DFT results

Ba₃SSe₂ (P3̄m1, trigonal), +1% biaxial strain in the (11-20) plane; evGW0@PBEsol; calculated band gap 3.49 eV
Kr (Fm3̄m, cubic); B3PW91; calculated band gap 9.22 eV [experimental value: Kr (solid): band gap = 11.6 eV (direct)]
AuI (Cmcm); rev-vdW-DF2 (remark: doubtful: it relaxed to a cell whose proportions differ from the given one's by over 8%); calculated band gap 1.34 eV
Ir₃Fe₃Cu₂ (Cmmm, orthorhombic), -2.4% biaxial strain in the (001) plane; GGA-PBEsol; calculated band gap 0.00 eV
Na₃BrI₂ (P1, triclinic), P1 order with 50% unlike pairs; r²SCAN; calculated band gap 4.25 eV
tetragonal BaTiO3 (P4mm); GGA-PBEsol; calculated band gap 1.82 eV [experimental value: band gap = 3.2 eV]
Cu₂GeTe₃ (Imm2, orthorhombic), +0.5% uniaxial strain along [001]; HSE; calculated band gap 0.00 eV
Na₂Mg₂AsP (P4̄m2, tetragonal), on the lattice of Na2Cd2AsP; r²SCAN; calculated band gap 1.72 eV
RbGeBiI₆ (P312, trigonal); HSE; calculated band gap 3.05 eV
Cl (Pbca, orthorhombic); HSE12s; calculated band gap 4.28 eV
YSc₄GaN₆ (P2/m, monoclinic); HSE; calculated band gap 1.35 eV
ordered Si₀.₄Ge₀.₆ (R3m, rhombohedral), at 1.5 GPa; TM; calculated band gap 0.46 eV [experimental value: Si0.4Ge0.6 (alloy, amorphous): optical gap = 1.41 eV (film, hydrogenated alloy)]